DFT results

Task: estimate the HSE06+D3(BJ) result for trigonal PtSeTe in P$\bar{3}$m1 (remark: without LO-TO splitting).
Answer: ω$_{max}$(Γ) 225 cm-1

Q: What does HSE06 give for beta-PdCu (P = 16 GPa) (remark: without LO-TO splitting)?
A: The ω$_{max}$(Γ) is 247 cm-1.

Q: What does PET-MAD-S 1.6 (machine-learned potential) give for orthorhombic BaSO$_4$ in Cmcm (remark: without LO-TO splitting)?
A: The ω$_{max}$(Γ) is 1106 cm-1.
When BaSO4 (Pnma) is measured, the highest zone-centre phonon is 1166 cm⁻¹ (295 K, Raman spectroscopy).

Q: What does r2SCAN+D3(BJ) give for α-HgS (remark: without LO-TO splitting)?
A: The ω$_{max}$(Γ) is 342 cm-1.
Experimentally, it has a highest zone-centre phonon of 347.6 cm⁻¹ (cinnabar, powder, Raman spectroscopy).